Simulation summary

NaLiNb₂O₆ (space group R3, rhombohedral) by HSE06@PBE => computed energy gap 5.07 eV
Ba₂RuNbO₆ (space group P4/mmm, tetragonal), +2.4% (110) biaxial strain, out-of-plane dimension fixed by PBE (remark: doubtful) => spin polarization near E_F -35.68 %, maximum local spin moment 1.060 Bohr magnetons
lanthanum silver oxysulfide (LaAgOS) (space group P3m1, trigonal) by PBE => cell volume per atom 22.6 Å3/atom; vs experiment: LaAgOS (P4/nmm): volume = 18.53 Å³/atom (diffraction)
MnCo₃ (space group Pmmm, orthorhombic) by MACE-MPA-0 (machine-learned potential) => VRH shear modulus G 82.34 GPa, modulus of elasticity (Hill average) 199.0 GPa, Poisson's ratio ν_H in the Hill approximation 0.208, polycrystalline longitudinal sound velocity 5.096 km s⁻¹, v_t (polycrystal) 3.093 km s⁻¹, θ_D from the mean sound velocity 455.1 K
alpha-iron disilicide by rVV10 => cell volume per atom 12.7 Å3/atom; vs experiment: volume = 12.88 Å³/atom (diffraction)
Ba₂ZrTiO₆ (space group P4/mmm, tetragonal), [110] axis strained by +3%, remaining dimensions unchanged by r²SCAN => average nearest-neighbor distance 2.201 Å, minimum distance from Zr to its nearest neighbors 2.091 Å, distance from zirconium to the furthest atom in its first coordination sphere 2.142 Å
HfSnO4 (space group Cmmm), +0.5% uniaxial strain along [001] by PBE => strain energy 0.289 meV atom⁻¹, uniaxial stress (tension positive) 1.616 GPa
TaWMo2N2 (space group P21/m) by SevenNet-0 (machine-learned potential) => VRH shear modulus G 72.61 GPa, modulus of elasticity (Hill average) 199.5 GPa